Calculations on ScNbFe<sub>4</sub> (P-6m2, #187) with PET-OMat-S (machine-learned potential) yield an elastic tensor component C<sub>44</sub> of 52.54 GPa. Calculations on ordered FeSn<sub>0.5</sub>Ge<sub>0.5</sub> (P-6m2, #187) with DFT (PBEsol) yield a total magnetic moment per atom of 0.76 μB/atom. Calculations on BeGeAs<sub>2</sub> (R3m, #160) with revTPSS yield a N(E) within ~0.2 eV of E<sub>F</sub> of 0.047 states/eV per atom. Calculations on BaSrZrTiO<sub>6</sub> (Pmm2, #25) (+1.5% strain applied along the [001] axis) with MACE-MPA-0 (machine-learned potential) yield an atomic volume of 14.2 A^3/atom. With optB88-vdW, we obtain for 2H-WSe2 (P63/mmc) (-1% biaxial strain in the (0001) plane) (remark: without LO-TO splitting) a highest-frequency Γ mode without LO–TO splitting of 298 cm-1. Experiment gives unstrained WSe2 (P63/mmc) a highest zone-centre phonon of 310 cm⁻¹ (resonant Raman scattering). Calculations on a sheet of SrGeO<sub>2</sub> with DFT (r2SCAN) yield an electron effective mass m* of 1.37 m_e. Calculations on GaAl2PAs2 (P3m1) (+1% uniaxial strain along [0001]) with DFT (PBEsol) yield an elastic strain energy of 0.864 meV per atom and a stress along the uniaxial loading direction (positive for tension) of 1.333 GPa. Calculations on RbSrFeO<sub>3</sub> (Cmce, #64) with DFT (r2SCAN) yield a total magnetic moment per atom of 0.00 μB/atom. With DFT (PBEsol), we obtain for cubic double perovskite Sr<sub>2</sub>GaTaO<sub>6</sub> a calculated direct gap E<sub>g</sub>,dir of 3.994 eV. With hybrid DFT (HSE06), we obtain for BaSr<sub>2</sub>Ti<sub>3</sub>O<sub>9</sub> (P-3m1, #164) ((11-20) biaxial strain, ε = +2%) a calculated E<sub>gap</sub> of 3.15 eV. With DFT-LDA, we obtain for PbCdS<sub>2</sub> (P3m1, #156) (in the unit cell of PbCdSe<sub>2</sub>) an electron effective mass m* of 0.29 m_e. Calculations on Mg<sub>2</sub>SnO<sub>4</sub> (Pbam, #55) with DFT (PBEsol) (remark: doubtful: it includes the strain energy of another functional's geometry) yield a formation energy from the elements of -2.31 eV/atom.